| formula | space group | case | theory | volume [Å³/atom] | expt. |
|---|---|---|---|---|---|
| WNbMo2 | C2/m | - | PET-OMat-S (machine-learned potential) | 16.4 | - |
| Ba1 O3 Sn1 | Imma | relaxed from Imma | rigid-ion Morse (force field) | 14.0 | Ba1 O3 Sn1 (Pm-3m): volume 13.87 Å³/atom (diffraction) |
| Ga3 O6 Sc1 | R32 | - | MACE-MPA-0+D3(BJ) (machine-learned potential) | 10.3 | - |
| ilmenite-type CaSnO$_3$ | - | 3 GPa | PET-OMat-S+D3(BJ) (machine-learned potential) | 13.2 | CaSnO3 (R-3) at ambient pressure: volume 13.29 Å³/atom (diffraction) |